First-principles data

r²SCAN+rVV10 with independent particles and HSE06's gap, at long wavelengths run on InSn₂Cl₅ (P2₁/c, monoclinic), gap: HSE06, wavelength: 589, thickness: 500 finished: n(0) (IPA) = 2.24, long-wavelength birefringence in the independent-particle approximation = 0.065
r2SCAN run on NaFe₂Al₆Si₃ (P6/mmm, hexagonal) finished: magnetization M = 0.00 μB per atom
r2SCAN run on Li₆Ir₇Al₁₆ (Fm-3m, cubic) finished: formation energy per atom = -0.77 eV per atom
r²SCAN+rVV10 run on NiAlSi₂ (P3m1, trigonal) finished: formation energy per atom = -0.37 eV per atom
r²SCAN+rVV10 run on S₂Br₂ (Aea2, orthorhombic) finished: m*_DOS,e = 4.98 m₀, m*_e along the lightest axis = 2.27 m₀, heaviest principal electron mass = 41.07 m₀, vertical energy gap from the conduction band edge to the next band up = 0.03 eV, hole DOS mass = 6.53 m₀, hole effective mass in the lightest direction = 0.81 m₀
HSE06 run on K₃(BH₄)Cl₂ (I-4m2, tetragonal) finished: theoretical energy gap = 6.86 eV
HSE06, on the structure from r²SCAN, of the electrons alone, at long wavelengths run on Hg₂Nb₂O₆Se (I-42d, tetragonal) finished: optical birefringence from the HSE06 hybrid functional = 0.029, n (HSE06) = 2.443
r2SCAN run on LaGaO₃ (P4/mbm, tetragonal) finished: cell volume per atom = 11.8 Å³ per atom; vs experiment: LaGaO3 (Pnma): volume = 11.74 Å³/atom (diffraction)